Computed values

AuAg₅ [P3̄m1], neutral silver self-interstitial, 24 atoms/cell by DFT (PBEsol) -> largest atomic shift in the host crystal 0.892 angstrom
ZrTe2 [P-3m1], under +1% of biaxial strain in the (0001) plane by DFT-LDA -> D(E) averaged from about 0.4 eV below to about 0.4 eV above E_F 0.336 states/eV per atom
HfZrTiN₃ [Imm2], (010) facet, d_slab = 8.9 Å by r2SCAN+SOC (remark: doubtful: it includes the strain energy of another functional's geometry) -> surface energy γ 1.59 J/m2
L12-ordered Cu₃Ag, neutral missing silver atom, 32 atoms/cell by DFT (r2SCAN) -> mean radial displacement of the defect's first coordination shell (positive outward) -0.076 angstrom, largest atomic shift in the host crystal 0.076 angstrom
double perovskite Cs2AgInF6 [Fm-3m], (110) surface, 6.4 Å film by HSE06@PBE -> calculated bandgap energy 4.46 eV
ZrPtGe2 [Pmn21], (100) surface, 6.2 Å film by DFT (PBE) -> WF 4.35 eV
ordered Si₀.₅Ge₀.₃₇₅Sn₀.₁₂₅ [P1], gallium at the tin position, 1-in-4 replacement by LAK (remark: doubtful: it includes the strain energy of another functional's geometry) -> substitution energy -0.23 eV
In2SeS [P63mc], sheet, 1 layer by PBE+D3(BJ) -> cleaving energy 0.30 J/m2
HfPtSi [Pnma] by r2SCAN+D3(BJ)-ATM -> calculated gap between the highest occupied and lowest unoccupied levels 0.000 eV
ordered Ge₀.₅Si₀.₅O₂ [P321] by DFT (PBE) (remark: doubtful) -> average nearest-neighbor distance 1.674 angstrom, mean bond length at the Ge site for 4-fold coordination 1.754 angstrom
Mg₅ZnO₆ [Cmmm], neutral missing oxygen atom (site 2 of 4), 24 atoms/cell by DFT (PBEsol) -> mean radial displacement of the defect's first coordination shell (positive outward) 0.012 angstrom, largest atomic shift in the host crystal 0.017 angstrom
GeBi₂Se₄ [R3m] by rev-vdW-DF2 -> hole effective mass m_h* harmonically averaged over directions 0.381 m_e
In3PAs2 [Pmm2], Ge substituting for P, 1 in 4 by SevenNet-0+D3(BJ) (machine-learned potential) -> substitution energy 0.67 eV
ordered MgGe₀.₅Si₀.₅N₂ [Pc] by DFT (PBEsol) -> unit cell dimension a 5.085 angstrom, cell parameter along the b axis 5.387 angstrom, unit-cell edge length c 8.275 angstrom, density 3.806 g/cm3, average nearest-neighbor distance 1.843 angstrom, lattice parameter β (conventional cell) 127.8 degrees
ZnO, yttrium at the zinc position, 1-in-18 replacement by DFT (PBEsol) -> unit cell dimension a 3.277 angstrom, unit-cell edge length c 5.252 angstrom, mean distance between the dopant and its 4 nearest neighbours 2.133 angstrom, atomic volume change ΔΩ/Ω_0 2.976 %
ordered GaAs₀.₅Sb₀.₅ [P3m1], (112̄0) facet, d_slab = 10.6 Å by DFT (PBE) -> ionization potential 4.78 eV
ordered Hg₀.₅Zn₀.₅S [P3m1] by SevenNet-0 (machine-learned potential) -> isotropic shear modulus μ (Hill approximation) 18.48 GPa, Hill-averaged Young's modulus 49.68 GPa, C11 76.36 GPa, C12 43.88 GPa, C13 35.24 GPa, C33 98.37 GPa
Zr₂TiSnN₄Cl₄ [Fmm2], neutral zirconium self-interstitial, 36 atoms per supercell, pure elements as reference by DFT (PBE) (remark: doubtful: it includes the strain energy of another functional's geometry) -> defect formation energy -1.25 eV
SnGe₂ [P3m1], (112̄0) facet, 6.3 Å thick hydrogen-passivated film by MACE-MPA-0 (machine-learned potential) -> excess energy per unit surface area vs. the bulk and free H₂ molecules 0.347 J/m2
Al₇BN₈ [P3m1] by DFT-LDA -> calculated bandgap energy 3.88 eV
CuPt-ordered In₀.₅Ga₀.₅P, (112̄0) facet, d_slab = 8.0 Å by CHGNet 0.3.0 (machine-learned potential) -> surface energy γ 0.25 J/m2
ordered Ge₀.₂Si₀.₈C [P3m1], neutral missing carbon atom (site 1 of 5), 40 atoms/cell by GFN1-xTB (tight binding) -> calculated width of the largest electronic gap close to E_F 0.345 eV, calculated gap between the highest occupied and lowest unoccupied levels 0.000 eV
MgAg2Cd [Fm-3m], neutral Mg-on-Cd antisite, 32-atom cell by DFT (PBE) -> D(E) averaged from about 0.4 eV below to about 0.4 eV above E_F 0.279 states/eV per atom
MnFeCo6 [Pmm2], Ru substituting for Co (site 5 of 6), 1 in 24 by DFT (PBE) (remark: doubtful) -> unit cell dimension a 2.504 angstrom, cell parameter along the b axis 4.034 angstrom, unit-cell edge length c 8.709 angstrom, mean distance between the dopant and its 12 nearest neighbours 2.525 angstrom, atomic volume change ΔΩ/Ω_0 1.053 %
ordered W₀.₁₂₅Mo₀.₈₇₅N [P6̄m2] by SevenNet-l3i5 (machine-learned potential) -> C44 100.7 GPa
InTe [R3m] by vdW-DF-cx -> calculated smallest valence-to-conduction band gap at the same k-point 0.164 eV [measured: InTe (I4/mcm): band gap = 0.22 eV (polycrystal, optical absorption)]
ordered Sc₀.₆Ga₀.₄N [I4/mmm], (110) facet, d_slab = 6.6 Å by DFT (PBEsol) -> surface energy γ 1.11 J/m2
ordered Hf₀.₅Zr₀.₅SiS [Imma] by DFT (PBE) -> volume 17.0 A^3/atom
PbSnO2 [P4mm], sheet, 4 layers by DFT-LDA -> cleaving energy 0.77 J/m2
ordered Mg₀.₅Cd₀.₅S₀.₅Se₀.₅ [P3m1], neutral magnesium-on-cadmium antisite defect, 36 atoms per supercell, pure elements as reference by DFT (PBE) -> defect formation energy -1.39 eV
ZnGaAl [R-3m], (0001) surface, 13.8 Å film by DFT (PBEsol) -> calculated bandgap energy 0.00 eV
trigonal Te, iodine at a substitutional site, doped with 3.7% iodine by TPSS -> calculated gap between the highest occupied and lowest unoccupied levels 0.000 eV